Computed values

| compound | symmetry | system | method | remark | result | measured |
|---|---|---|---|---|---|---|
| B₂C₈HgN₈ | P3̄m1 | +3% equibiaxial strain in (0001) | r²SCAN+D3(BJ) | without LO-TO splitting | maximum zone-center phonon frequency (no LO-TO splitting) 2327 1/cm | - |
| M-yttrium tantalate | - | - | DFT (LDA) | - | volume per atom 11.7 Å3/atom | YTaO4 (P2/c): volume 12.25 Å³/atom (diffraction) |
| CsI₂K₂ORb | I4mm | - | SevenNet-l3i5 (machine-learned potential) | without LO-TO splitting | maximum zone-center phonon frequency (no LO-TO splitting) 241 1/cm | - |
| Al₃AsP₂ | I4̄m2 | at a pressure of 1 GPa | DFT-r2SCAN | - | relative volume change -1.129 % | - |